Hf5ZrC2P2 (space group Amm2), +3% biaxial strain in the (100) plane by r2SCAN meta-GGA -> density of states within about 0.2 eV of the Fermi energy 0.374 states/eV per atom, strain energy 28.16 meV atom⁻¹, average in-plane normal stress (+ tensile, − compressive) 8.941 GPa
Ti2Nb2CrN5 (space group R3m) by GGA-PBEsol -> density of states within about 0.4 eV of the Fermi energy 0.449 states/eV per atom, spin polarization near E<sub>F</sub> 3.97 %, maximum spin magnetic moment on a single atom 2.053 μ_B, relative energy taking the R-3m atomic ordering with 29% unlike-species pairs as zero 7.419 meV atom⁻¹
Ag<sub>3</sub>LaSb<sub>2</sub> (space group No. 164) by SOGGA (remark: without LO-TO splitting) -> highest phonon wavenumber at q = 0 (without LO–TO splitting) 157 1/cm
PdNi6Co2In3 (space group P3m1) by GGA-PBEsol -> enthalpy of formation 0.05 eV atom⁻¹
CCr<sub>2</sub>In (space group No. 160) by MACE-MPA-0 (machine-learned potential) -> enthalpy of formation 0.03 eV atom⁻¹
Ge<sub>4</sub>MnSe<sub>5</sub> (space group No. 79) by r2SCAN meta-GGA (remark: not the ground state) -> lowest ω<sub>opt</sub>(Γ) (< 0 if imaginary) 15.55 1/cm
pyrochlore indium disilicate, +1% biaxial strain in the (001) plane by MACE-MPA-0+D3(BJ) (machine-learned potential) -> cell volume per atom 9.8 Å³/atom; vs observed: unstrained In2Si2O7 (C2/m): volume = 11.89 Å³/atom (300 K, diffraction)
Se<sub>3</sub>Sn<sub>4</sub>Ta<sub>4</sub>Te (space group No. 107), +2% biaxial strain in the (001) plane, other dimensions held by rVV10 (remark: doubtful) -> strain energy 9.027 meV atom⁻¹
MoSe<sub>6</sub>W<sub>2</sub> (space group No. 187), -0.75% biaxial strain in the (0001) plane by HSE06+D3 -> cell volume per atom 20.5 Å³/atom
cubic perovskite barium ruthenate by vdW-DF-C09 -> net magnetization 0.29 μ_B/atom; vs observed: saturation moment per atom = 0.16 μB (3C cubic perovskite)
ZrMn3Pd12 (space group P4/mmm) by SevenNet-0 (machine-learned potential) -> enthalpy of formation -0.37 eV atom⁻¹
AlAu<sub>4</sub>Ca<sub>5</sub> (space group No. 123), on the lattice of Ca5Au4In by GGA-PBEsol -> density of states within about 0.2 eV of the Fermi energy 0.696 states/eV per atom